Formula & Symmetry & Case & Method & Volume per atom [A^3/atom] & experiment \\
\hline
Sn2SbTeSe3 & C2 & - & SevenNet-0 (machine-learned potential) & 31.2 & - \\
K2SrTa2O7 & I4/mmm & - & DFT (LDA) & 13.8 & volume = 14.42 Å³/atom (diffraction) \\
aluminum telluride & Imm2 & - & hybrid DFT (HSE06) & 32.6 & - \\
C6H6S6 & P2_1/c & under an applied pressure of 3 GPa & r²SCAN+D3(BJ) & 11.6 & C6H6S6 (P21/c) at ambient pressure: volume = 14.51 Å³/atom (293 K, diffraction) \\
URuB4 & Cmmm & +1% uniaxial strain along [001] & MACE-MPA-0 (machine-learned potential) & 10.1 & - \\
RhScGe & P-62m & -1.6% uniaxial strain parallel to [11-20] & DFT (PBEsol) & 16.0 & - \\
Nb6Mg3O11 & P-3m1 & - & hybrid DFT (HSE06) & 11.7 & volume = 11.80 Å³/atom (diffraction) \\
Ta2PtSiGe & I4/m & - & DFT (r2SCAN) & 15.5 & - \\
In4NP2Sb & Pmm2 & - & DFT (r2SCAN) & 24.8 & - \\
MoSn3S6Se2 & C2/m & at 1 GPa & DFT (r2SCAN) & 23.5 & - \\
gallium tantalate & Imm2 & - & DFT (PBEsol) & 10.9 & - \\
WNb3ZrN5 & Imm2 & - & DFT (PBEsol) & 10.7 & - \\